Calculated properties

At the HSE06 level, monoclinic I4 In2 Na1 Tl1 (P2/m) shows a theoretical Eg (direct) of 1.96 eV, a theoretical band gap in the presence of spin-orbit coupling of 1.66 eV and a theoretical lowest direct bandgap including spin-orbit interaction of 1.73 eV.
According to HSE06, CaMn(PO4)2 (C2/m) has a theoretical Eg (direct) of 3.11 eV.
At the HSE06 level, monoclinic Ba1 P3 (C2/m) shows a theoretical Eg (direct) of 1.29 eV and a theoretical band gap in the presence of spin-orbit coupling of 1.17 eV.
According to HSE06, CaAlSiN3 (P21) has a theoretical Eg (direct) of 4.77 eV and a theoretical band gap in the presence of spin-orbit coupling of 4.74 eV. As measured, CaAlSiN3 (orthorhombic, Cmc21) has a band gap of 4.91 eV.
According to HSE06, 6H-ZnSe has a theoretical Eg (direct) of 2.43 eV, a theoretical band gap in the presence of spin-orbit coupling of 2.29 eV and a theoretical lowest direct bandgap including spin-orbit interaction of 2.29 eV. In experiments on ZnSe (F-43m), the band gap is 2.58 eV (298 K, direct). In experiments on ZnSe (phase not stated), the band gap is 2.81 eV (0 K value from Varshni fit).
According to HSE06, NaNi(CO3)(SO4) (P21) has a theoretical Eg (direct) of 2.25 eV.
According to HSE06, 1T-Li2NiO2 has a theoretical Eg (direct) of 5.34 eV.
According to HSE06, monoclinic Ce1 Na2 S6 Sr3 (C2/m) has a theoretical Eg (direct) of 2.46 eV and a theoretical band gap in the presence of spin-orbit coupling of 2.32 eV.
At the r2SCAN level, Cu3Ti2Ta2O12 (C2/m) shows a theoretical Eg (direct) of 1.35 eV and a theoretical band gap in the presence of spin-orbit coupling of 1.22 eV.
According to HSE06, La2OSe2 (P21/c) has a theoretical Eg (direct) of 3.02 eV and a theoretical band gap in the presence of spin-orbit coupling of 2.91 eV.
At the HSE06 level, hexagonal Al2 Be3 O18 Si6 (P6/mcc) shows a theoretical Eg (direct) of 7.32 eV and a theoretical band gap in the presence of spin-orbit coupling of 7.23 eV. Experiment gives Al2 Be3 O18 Si6 (P6/mcc) a band gap of 8.9 eV (single crystal, 300 K, estimate from VUV reflection and luminescence excitation spectra).
According to HSE06, MgVP2O7 (P-1) has a theoretical Eg (direct) of 4.28 eV.
At the HSE06 level, monoclinic La1 N1 O2 Ti1 (P21) shows a theoretical Eg (direct) of 2.50 eV and a theoretical band gap in the presence of spin-orbit coupling of 2.50 eV.
At the r²SCAN+rVV10 level, hexagonal Cs1 Po2 U1 (P63/mmc) shows a theoretical Eg (direct) of 0.34 eV and a theoretical band gap in the presence of spin-orbit coupling of 0.00 eV.
According to r²SCAN+rVV10, monoclinic C12H22Si2 (P21/c) has a theoretical Eg (direct) of 4.62 eV.
According to HSE06, monoclinic Bi2 Cs3 P3 S12 (P21/c) has a theoretical Eg (direct) of 2.98 eV, a theoretical band gap in the presence of spin-orbit coupling of 2.34 eV and a theoretical lowest direct bandgap including spin-orbit interaction of 2.44 eV.
According to r²SCAN+rVV10, triclinic C7H8BrCuNO (P-1) has a theoretical Eg (direct) of 1.61 eV.
According to HSE06, K2PtIn2O6 (C2/m) has a theoretical Eg (direct) of 4.09 eV, a theoretical band gap in the presence of spin-orbit coupling of 3.69 eV and a theoretical lowest direct bandgap including spin-orbit interaction of 3.95 eV.
According to r²SCAN+rVV10, trigonal Bi1 Ca1 Cl6 Rb1 (P-31c) has a theoretical Eg (direct) of 4.75 eV and a theoretical band gap in the presence of spin-orbit coupling of 3.46 eV.
At the r²SCAN+rVV10 level, KTlCuBr4 (P21/m) shows a theoretical Eg (direct) of 0.28 eV and a theoretical band gap in the presence of spin-orbit coupling of 0.21 eV.
At the HSE06 level, monoclinic F1 Mo1 O4 Sc1 (C2/m) shows a theoretical Eg (direct) of 5.29 eV and a theoretical band gap in the presence of spin-orbit coupling of 5.26 eV.
According to HSE06, triclinic Fe1 S3 Ti1 Tl1 (P-1) has a theoretical Eg (direct) of 1.12 eV and a theoretical band gap in the presence of spin-orbit coupling of 1.12 eV.
At the HSE06 level, monoclinic Ag5 Al2 F12 (C2/m) shows a theoretical Eg (direct) of 2.07 eV.
According to r2SCAN, tetragonal Dy1 N2 Pa1 Se1 (I4mm) (remark: 4f levels left out) has a theoretical Eg (direct) of 2.04 eV, a theoretical band gap in the presence of spin-orbit coupling of 1.66 eV and a theoretical lowest direct bandgap including spin-orbit interaction of 1.80 eV.